First-principles data

GGA-PBEsol gives Fe2CoPd3 [P2/m] a calculated energy band gap of 0.00 eV.

HSE06 gives cubic BaSnO3 [Pm-3m] a calculated energy band gap of 2.51 eV. When BaSnO3 (Pm-3m) is measured, the band gap is 2.99 eV (cubic perovskite, single crystal, 298 K, indirect, melt-grown, undoped, optical absorption).

DD-r²SCANH predicts that tetragonal scheelite BiVO4 (-1% biaxial strain parallel to (001)) has a calculated energy band gap of 3.52 eV.

GW (G0W0 from HSE06) gives Na2PbGeCl6 [R3] a calculated energy band gap of 5.98 eV.

r²SCAN gives SiGe7 [I-42m] a calculated energy band gap of 0.50 eV.

GGA-PBEsol gives MoNbAl6 [Cmmm] a calculated energy band gap of 0.00 eV.

HSE06 predicts that Al5Sb3As2 [Cm] (+2.25% biaxial strain in the (001) plane, other dimensions held) has a calculated energy band gap of 1.73 eV.

LDA predicts that RbLaIn2Cl6 [R3] (under biaxial strain of +1.6% in the (10-10) plane, other dimensions fixed) has a calculated energy band gap of 3.40 eV.

HSE06+D3(BJ) predicts that CuSbS4 [C2/c] has a calculated energy band gap of 1.50 eV.

RS-DDH predicts that CuCNTe [P6_3mc] has a calculated energy band gap of 2.66 eV.

GW (G0W0 from r²SCAN) predicts that Cu3VS3Se [R3m] has a calculated energy band gap of 1.96 eV.

mTASK gives Mg5ZnO6 [P4/mmm] (+3% biaxial strain parallel to (001)) a calculated energy band gap of 4.68 eV.

HSE06 gives GaAl5Sb3As3 [P3m1] a calculated energy band gap of 0.56 eV.

HISS predicts that Zr2Pt2GaAs [I-42d] has a calculated energy band gap of 1.52 eV.

MN15-L gives ferroselite (FeSe2) a calculated energy band gap of 1.04 eV. Measurements on it find a band gap of 1.0 eV (orthorhombic).

r²SCAN gives InGa6Sb7 [R3m] (remark: doubtful: the gap is so narrow that the bands may be crossed or inverted) a calculated energy band gap of 0.10 eV.

rev-vdW-DF2 predicts that Ga2In2TeS3Se2 [P1] has a calculated energy band gap of 0.99 eV.

HISS+SOC predicts that Ag6TeO6 [R-3] has a calculated energy band gap of 1.84 eV.

HSE06 predicts that NaAgLi2ZrO4 [Cm] has a calculated energy band gap of 3.02 eV.

mBEEF predicts that HfZrTi2N4 [Pmm2] has a calculated energy band gap of 0.00 eV.

HSE06 predicts that In3Al2NSb4 [R3m] has a calculated energy band gap of 0.00 eV.

HSE06 gives ZnSiN2 [R-3m] (under uniaxial strain of +0.5% in the [0001] direction) a calculated energy band gap of 3.70 eV.

evGW0@r²SCAN predicts that KCaCoH6 [F-43m] has a calculated energy band gap of 3.99 eV.

HSE06 predicts that HfSiO4 [I41/amd] (-1% biaxial strain in the (110) plane) has a calculated energy band gap of 7.26 eV. When unstrained HfSiO4 (amorphous) is measured, the band gap is 6.0 eV.

TASK gives CsK3H4 [I4/mmm] a calculated energy band gap of 5.02 eV.

r²SCAN predicts that ZnSc2In [Cmcm] has a calculated energy band gap of 0.00 eV.

HSE06 predicts that ZrSi2C3 [Imm2] (under uniaxial strain of +3% in the [010] direction) has a calculated energy band gap of 1.01 eV.

r²SCAN gives YVS4 [I4_1/a] a calculated energy band gap of 0.66 eV.

r²SCAN gives LaTaO4 [I41/a] a calculated energy band gap of 5.21 eV.

HSE06 predicts that SiP [P-3m1] has a calculated energy band gap of 1.10 eV. When SiP (Cmc21) is measured, the band gap is 1.71 eV.

DD-r²SCANH predicts that MgLi2SnTe4 [I-4] has a calculated energy band gap of 2.44 eV.

GGA-PBEsol predicts that AgAlSe2 [P3m1] (under uniaxial strain of +1.5% in the [1-100] direction) has a calculated energy band gap of 0.88 eV. In the lab, unstrained AgAlSe2 (chalcopyrite, I-42d) shows a band gap of 2.55 eV.